Simulation summary

In experiments on PrAlO3 (R-3c), the volume is 10.78 Å³/atom (diffraction). We ran PBE0 on rhombohedral perovskite PrAlO3 and found that its mean atomic volume is 11 Å³ per atom.

In experiments on Nb3Ge (Pm-3n), the volume is 17.25 Å³/atom (diffraction). When A15 Nb3Ge (Pm-3n, No. 223) is calculated with r²SCAN+D3, the mean atomic volume is 17 Å³ per atom.

Experimentally, Tb4GaSbS9 (Aea2) has a volume of 21.94 Å³/atom (293 K, diffraction). We ran MS2 on Tb4GaSbS9 (Aea2) and found that its mean atomic volume is 22 Å³ per atom.

Experimentally, ScPt (Pm-3m) has a volume of 17.48 Å³/atom (diffraction). When B2 ScPt (Pm-3m, No. 221) is calculated with RPBE, the mean atomic volume is 18 Å³ per atom.

Experiment gives KY(TeO3)2 (Pnma) a volume of 17.39 Å³/atom (298 K, diffraction). We ran LDA on KY(TeO3)2 (Pnma, No. 62) and found that its mean atomic volume is 16 Å³ per atom.

In the lab, Ba3NiTa2O9 (P-3m1) shows a volume of 13.53 Å³/atom (diffraction). We ran PBEsol on Ba3NiTa2O9 (P-3m1, No. 164) and found that its mean atomic volume is 13 Å³ per atom.

When V3Ir (Pm-3n) is measured, the volume is 13.70 Å³/atom (diffraction). When A15 V3Ir (Pm-3n) is calculated with PBE, the mean atomic volume is 14 Å³ per atom.

Measurements on VSi2 (P6422) find a volume of 12.82 Å³/atom (diffraction). When C40 VSi2 is calculated with BLYP, the mean atomic volume is 13 Å³ per atom.

We ran PBE0 on LaRu4P12 (Im-3) and found that its mean atomic volume is 15 Å³ per atom.

Experimentally, BaSe (Fm-3m) has a volume of 35.94 Å³/atom (diffraction). We ran BLYP on NaCl-type BaSe and found that its mean atomic volume is 39 Å³ per atom.

When CePO4 (P21/c) is measured, the volume is 12.48 Å³/atom (diffraction). We ran revPBE+D3 on CePO4 (P2_1/c, No. 14) and found that its mean atomic volume is 13 Å³ per atom.

When RuP2 (Pnnm) is measured, the volume is 14.42 Å³/atom (diffraction). When marcasite-type RuP2 is calculated with vdW-DF2, the mean atomic volume is 16 Å³ per atom.

Experiment gives MnCr2S4 (Fd-3m) a volume of 18.45 Å³/atom (diffraction). When thiospinel MnCr2S4 is calculated with optB86b-vdW, the mean atomic volume is 18 Å³ per atom.

Experiment gives RbBO2 (R-3c) a volume of 16.12 Å³/atom (293 K, diffraction). When RbBO2 (R-3c, No. 167) is calculated with rev-vdW-DF2, the mean atomic volume is 16 Å³ per atom.

We ran revPBE+D3 on 1T-ZrSe2 (P-3m1) and found that its mean atomic volume is 23 Å³ per atom.

In the lab, SrTa2O6 (Pnma) shows a volume of 13.12 Å³/atom (diffraction). When α-SrTa2O6 is calculated with RPBE, the mean atomic volume is 14 Å³ per atom.

When TiAu (Pm-3m) is measured, the volume is 17.23 Å³/atom (diffraction). We ran PET-OMat (a learned potential that was trained on PBE), at its own relaxed structure and not DFT's on alpha-TiAu and found that its mean atomic volume is 17 Å³ per atom.

When Eu9MgB20O41S2 (P63/m) is calculated with PBEsol, at 300 K with vibrations, on the crystal relaxed again in that, the mean atomic volume is 10 Å³ per atom.

Experimentally, CsLaP4O12 (P21) has a volume of 16.23 Å³/atom (293 K, diffraction). We ran LAK on CsLaP4O12 (P2_1, No. 4) and found that its mean atomic volume is 16 Å³ per atom.

When CsNbB2O6 (Pmn21) is measured, the volume is 14.58 Å³/atom (diffraction). We ran r²SCAN+D4 on CsNbB2O6 (Pmn21) and found that its mean atomic volume is 15 Å³ per atom.

Experimentally, SrSe (Fm-3m) has a volume of 30.23 Å³/atom (diffraction). We ran MS2 on B1 SrSe and found that its mean atomic volume is 31 Å³ per atom.

In the lab, Na2Ti3O7 (P21/m) shows a volume of 12.16 Å³/atom (diffraction). When Na2Ti3O7 (P2_1/m, No. 11) is calculated with revTPSS, the mean atomic volume is 12 Å³ per atom.

In experiments on CoPt3 (Pm-3m), the volume is 14.06 Å³/atom (diffraction). When L12-ordered CoPt3 is calculated with r²SCAN+rVV10, the mean atomic volume is 14 Å³ per atom.

When CeB4 (P4/mbm) is measured, the volume is 10.64 Å³/atom (diffraction). We ran PBE+D3 on CeB4 (P4/mbm, No. 127) and found that its mean atomic volume is 10 Å³ per atom.